CuNI (P-3m1) was studied in r2SCAN+D3, where its atomic volume equals 26 Å³/atom. monoclinic BiAc2O3Br3 (C2/m, monoclinic) was studied in DFT-r2SCAN, where its atomic volume equals 23 Å³/atom. Within r2SCAN+rVV10, rhombohedral Co2S3 (cobalt sesquisulfide) (R-3c, rhombohedral) is found to have an atomic volume of 14 Å³/atom. Within DFT-r2SCAN, cubic molybdenum(VI) oxide is found to have an atomic volume of 14 Å³/atom. In experiments on MoO3 (Pnma), the volume is 12.69 Å³/atom (diffraction). hexagonal PuLaOF5 (P-6m2, hexagonal) was studied in DFT-r2SCAN, where its atomic volume equals 13 Å³/atom. Within DFT-r2SCAN, hexagonal Fe3Sc2Si (P6_3/mmc, hexagonal) is found to have an atomic volume of 14 Å³/atom. ZrTcS2Br2 (Imm2) was studied in DFT-r2SCAN, where its atomic volume equals 23 Å³/atom. Within r2SCAN+U, monoclinic Co2Cs3O5 (C2, monoclinic) is found to have an atomic volume of 21 Å³/atom. CuGaSeS (I212121) was studied in DFT-HSE06, where its atomic volume equals 20 Å³/atom. Within DFT-r2SCAN, Li2FeH4 (I4/mmm) is found to have an atomic volume of 7 Å³/atom. Within r2SCAN+U, monoclinic Mn3V2O8 (manganese orthovanadate) (C2/m, monoclinic) is found to have an atomic volume of 11 Å³/atom. Measurements on Mn3V2O8 (Cmce) find a volume of 11.99 Å³/atom (diffraction). Within r2SCAN+U, monoclinic Cr2AuLiO4 (Cm, monoclinic) is found to have an atomic volume of 10 Å³/atom. monoclinic Ba2OICl (C2/m, monoclinic) was studied in r2SCAN+rVV10, where its atomic volume equals 32 Å³/atom. Within DFT-r2SCAN, hexagonal CsLiN2H4 (P6_222, hexagonal) is found to have an atomic volume of 12 Å³/atom. Within optB86b-vdW, hexagonal SnMgSr (P6_3mc, hexagonal) is found to have an atomic volume of 29 Å³/atom. Measurements on SnMgSr (Pnma) find a volume of 29.35 Å³/atom (diffraction). orthorhombic Au2CaO3 (Pccm, orthorhombic) was studied in DFT-r2SCAN, where its atomic volume equals 14 Å³/atom. Within DFT-r2SCAN, ReTc2C (P-6m2) is found to have an atomic volume of 12 Å³/atom. tetragonal Au2Mg2U (I4/mmm, tetragonal) was studied in DFT-PBE, where its atomic volume equals 22 Å³/atom. Na3Al3P4 (P-43m) was studied in r2SCANh, where its atomic volume equals 21 Å³/atom. rhombohedral PtBaH6 (R-3m, rhombohedral) was studied in DFT-PBE, where its atomic volume equals 12 Å³/atom. Mg2TeSe (I-42d) was studied in HSE06+D3, where its atomic volume equals 28 Å³/atom. orthorhombic MnI2 (manganese iodide) (Pnnm, orthorhombic) was studied in r2SCAN+U, where its atomic volume equals 35 Å³/atom. monoclinic LiB4AsS3 (Pm, monoclinic) (spin-restricted) was studied in DFT-r2SCAN, where its atomic volume equals 15 Å³/atom. rhombohedral ThIBr (R3m, rhombohedral) was studied in r2SCAN+D4, where its atomic volume equals 34 Å³/atom.